Compound  Symmetry  System  Method  Result  measured
BiSbSeTe2  C2/m  sheet, 1 layer  PBE+D3(BJ)  avg. NN distance r_NN 2.997 Å; vertical distance between the top and bottom atoms 7.220 Å; lattice parameter a 4.217 Å; b 7.319 Å  -
cubic MoNiSi  F-43m  Ga_Si, with 25% gallium  DFT (PBEsol)  lattice parameter a 5.558 Å; average distance from the dopant site to its 4 nearest neighbors 2.469 Å; ΔV_atom/V_atom 0.998 %  -
orthorhombic SnGe2SiO8  Cmm2  neutral Vac_O (next to 1 Ge, 1 O, 1 Si and 1 Sn), 24 atoms/cell  HSEsol  calculated max. energy gap near E_F 3.028 eV; calculated energy gap between occupied and unoccupied states 3.028 eV  -
trigonal TlAlPAs  P3m1  (11-20) face, 10.3-Å-thick slab  DFT (PBEsol)  E_vac − E_CBM 4.35 eV  -
MoSi2  -  slab model of the (100) surface, around 8 Å in thickness  DFT (PBE)  workfunction 4.77 eV  -
monoclinic VSnSe4  P2/m  2D sheet, 2 monolayers  DFT-LDA  magnetic moment 0.14 μB/atom  -
tetragonal YPt2Si2  P4/nmm  (100) face, 8.4-Å-thick slab  DFT-LDA  calculated electronic band gap 0.00 eV  bulk YPt2Si2 (P4/nmm): band gap = 0 eV (a metal, no gap)
Co2B  I4/mcm  (101) surface, 6.4 Å film  MACE-MPA-0 (machine-learned potential)  surface energy 2.69 J m⁻²  -